Within DFT (PBEsol), cubic perovskite LaGaO₃ (under an applied pressure of 2 GPa) is found to have a lowest zone-centre optic mode frequency (negative when imaginary) of 79.54 cm⁻¹.

Within HSEsol, BaFe₂HfO₆ [P4/mmm] is found to have a net spin moment of 1.00 μB per atom.

HgZnSSe [R3m] (-1.2% [0001] uniaxial strain) was studied in PET-OMAD-S (machine-learned potential), where its mean atomic volume equals 23.6 Å3/atom.

CrF₂ [P2₁/c] (under biaxial strain of +1.2% in the (100) plane) was studied in CHGNet 0.3.0+D3(BJ) (machine-learned potential), where its E_strained − E_unstrained equals 0.567 meV per atom and its average in-plane stress (tensile positive) equals 0.532 GPa.

Ir₅Co₃Al₈ [Amm2] ((100) biaxial strain, ε∥ = +2%, ε⊥ = 0) was studied in SevenNet-0 (machine-learned potential), where its E_strained − E_unstrained equals 12.13 meV per atom and its average in-plane stress (tensile positive) equals 7.120 GPa.

Within DFT (r2SCAN), MgZnSSe [P3m1] (under biaxial strain of +2% in the (0001) plane) is found to have an E_strained − E_unstrained of 5.857 meV per atom and an average in-plane stress (tensile positive) of 2.065 GPa.

Ge₃Si₃N₈ [Pm] (under biaxial strain of -0.5% in the (100) plane) was studied in DFT-LDA (remark: doubtful), where its electron band mass equals 0.48 m_0.

Within DFT (PBE), SrMg3 [P63/mmc] (+2.25% biaxial strain in the (0001) plane, other dimensions held) (remark: doubtful) is found to have an E_strained − E_unstrained of 4.317 meV per atom.

rock-salt PbTe [Fm-3m] (at 1 GPa) was studied in RPBE, where its mean atomic volume equals 35.6 Å3/atom. In the lab, PbTe (Fm-3m) at ambient pressure shows a volume of 33.73 Å³/atom (diffraction).

Within DFT-LDA, GeBiSb₃Se₇ [P3m1] is found to have a mean atomic volume of 24.9 Å3/atom.

Within DFT (PBEsol), In₂MnSnTe₄ [I4̄2m] (under biaxial strain of +1.6% in the (001) plane) is found to have a net spin moment of 0.00 μB per atom.

Within MACE-MPA-0 (machine-learned potential), rock salt InN [Fm3̄m] (under biaxial strain of +0.8% in the (001) plane) is found to have a mean atomic volume of 13.1 Å3/atom. Measurements on unstrained InN (P63mc) find a volume of 15.39 Å³/atom (diffraction).

Within DFT (PBE), Ag₅CuSn₂ [Pmm2] (under biaxial strain of +3% in the (001) plane) is found to have an electronic DOS in a window of about ±0.2 eV centered on the Fermi energy of 0.249 states/eV per atom.

LiInPI [R3m] was studied in GLLB-SC, where its calculated Eg equals 1.45 eV.

Hf₂ZrSiO₈ [P4̄m2] was studied in MACE-MPA-0 (machine-learned potential), where its mean atomic volume equals 11.0 Å3/atom.

Within DFT (PBEsol), ZnAu₂Sb₂ [I4/mmm] is found to have an electronic DOS in a window of about ±0.2 eV centered on the Fermi energy of 0.513 states/eV per atom.